Calculated properties

At the PBEsol level, the (110) facet of NiH (nickel hydride) (#225) (9.1 Å slab) shows an E$_{vac}$ − E$_{F}$ of 4.57 eV.
At the PET-MAD-S 1.6 (machine-learned potential) level, ZrSnSe$_{4}$ (#74) shows a Voigt–Reuss–Hill shear modulus of 21.34 GPa, an isotropic Young's modulus in the Voigt–Reuss–Hill (VRH) scheme of 53.66 GPa, a Poisson's ratio ν$_{H}$ in the Hill approximation of 0.257, a v$_{L}$ (polycrystal) of 3.482 km/s, an aggregate shear-wave velocity V$_{S}$ of 1.991 km/s and an elastic-constant Debye temperature T$_{D}$ of 219.5 K.
According to SCAN, substitutional Cl on the O site (ClO) (next to 2 Ta) in Ba$_{2}$ScTaO$_{6}$ (#38) (site fraction 1/18) has a calculated widest DOS gap near the Fermi level E$_{F}$ of 1.741 eV and a calculated HOMO-LUMO gap of 0.000 eV. In experiments on undoped Ba2ScTaO6 (Fm-3m), the band gap is 4.66 eV (powder, diffuse reflectance).
At the PBEsol level, the Y$_{2}$Al$_{3}$SnSi (010) surface (#8) (4.1 Å slab) shows an average distance from each atom to its closest neighbor of 2.712 Å, a geometric slab thickness excluding atomic radii of 3.460 Å and a minimum nearest-neighbour distance of 2.538 Å.
At the r2SCAN level, substitutional Pb on the P site (PbP) (site 1 of 2) in a sheet of AgP$_{2}$BiS$_{6}$ (site fraction 1/6) (remark: doubtful) shows an E$_{vac}$ − E$_{F}$ of 6.18 eV.
At the LDA level, the (110) surface of Fe3MnPtNi (P4mm) (3.6 Å film) shows an E$_{vac}$ − E$_{F}$ of 4.65 eV.
According to r2SCAN, substitutional Sn on the P site (SnP) (next to 3 Ga and 1 In) in InGa$_{2}$P$_{3}$ (#8) (biaxially strained by -3.6% in the (11$\bar{2}$0) plane ({110} in cubic notation), substituted fraction 1/12) has a substitutional energy of 2.27 eV.
According to r2SCAN, the NbWCN (11$\bar{2}$0) surface (#156) (7.3 Å slab) has a surface formation energy of 3.48 J m⁻².